Calculations on CaS₄SiSn (#4) with r2SCAN+rVV10 yield a volume of 22.8 Å³/atom. Calculations on N₄NaTi₃ (#65) with r2SCAN yield a volume of 9.8 Å³/atom. Calculations on Mg₃O₄Sr (#121) with HSE06 yield a volume of 13.0 Å³/atom. With r2SCAN+rVV10, we obtain for AlNa₃Sb₂ (#72) a volume of 27.5 Å³/atom. Calculations on Na4SnSb3 (Pmm2) with PBE yield a volume of 27.3 Å³/atom. With r2SCAN, we obtain for Ag₃VO₄ (silver orthovanadate) (#121) a volume of 15.2 Å³/atom. In experiments on Ag3VO4 (C2/c), the volume is 14.58 Å³/atom (100 K, diffraction). Calculations on RbGaGe2O6 (Fdd2) with r2SCAN yield a volume of 17.5 Å³/atom. Calculations on Mo₃Tc₄Zr (#229) with r2SCAN yield a volume of 15.6 Å³/atom. Calculations on HfNCl (hafnium nitride chloride) (#129) with r2SCAN+rVV10 yield a volume of 16.8 Å³/atom. Calculations on Cs₂PbCl₆ (cesium hexachloroplumbate(IV)) (#225) with r2SCAN+rVV10 yield a volume of 30.8 Å³/atom. In experiments on it, the volume is 31.57 Å³/atom (diffraction). With r2SCAN, we obtain for NaSb3O4I2 (P1) a volume of 22.9 Å³/atom. Calculations on Li₄Na₂S₃ (#38) with r2SCAN+rVV10 yield a volume of 16.0 Å³/atom. Calculations on ClF₃H₃Rb (#146) with r2SCAN yield a volume of 19.0 Å³/atom. Calculations on Ca₃Te₄Y (#221) with LDA yield a volume of 28.9 Å³/atom. Calculations on LuAsOI (P-3m1) with rev-vdW-DF2 yield a volume of 23.4 Å³/atom. Calculations on BaMo₂O₈Tl₂ (#166) with r2SCAN yield a volume of 18.0 Å³/atom. Calculations on C₆PdSiSr₂ (#187) with r2SCAN yield a volume of 14.9 Å³/atom. With r2SCAN, we obtain for Al₆TcTi (#65) a volume of 14.9 Å³/atom. Calculations on CsGaO₂ (#46) with r2SCAN yield a volume of 17.9 Å³/atom. With r2SCAN+rVV10, we obtain for NaPb₂S₄Sb (#5) a volume of 24.7 Å³/atom. Calculations on F₉Rb₂Sn₃Tl (#157) with PBEsol yield a volume of 18.7 Å³/atom. Calculations on Ba₂O₆PaY (#148) with r2SCAN+rVV10 yield a volume of 16.6 Å³/atom. With r2SCAN+D4, we obtain for Br₂Cu₄S (#4) a volume of 19.0 Å³/atom. With r2SCAN, we obtain for Ca₈F₁₂O₃₆Si₁₇ (#3) a volume of 12.9 Å³/atom. Calculations on Ta2B (I4/mcm) with r2SCAN yield a volume of 13.6 Å³/atom. In experiments on it, the volume is 13.56 Å³/atom (diffraction). With HSE06, we obtain for BaAlSiH (P3m1) a volume of 21.0 Å³/atom. Calculations on ScMo2AlC2 (P63/mmc) with r2SCAN yield a volume of 12.7 Å³/atom. With r2SCAN, we obtain for AlLuMn₂ (#139) a volume of 17.4 Å³/atom. Calculations on LiGe (I41/amd) with r2SCAN yield a volume of 15.8 Å³/atom. Measurements on LiGe (I41/a) find a volume of 17.23 Å³/atom (293 K, diffraction). Calculations on B₂Na₂Se₇ (#15) with r2SCAN+rVV10 yield a volume of 23.2 Å³/atom. As measured, B2Na2Se7 (C2/c) has a volume of 23.54 Å³/atom (diffraction). Calculations on PRhS (#31) with r2SCAN yield a volume of 15.6 Å³/atom. With r2SCAN, we obtain for defect chalcopyrite cadmium thioaluminate (#82) a volume of 22.8 Å³/atom. Measurements on it find a volume of 22.82 Å³/atom (diffraction).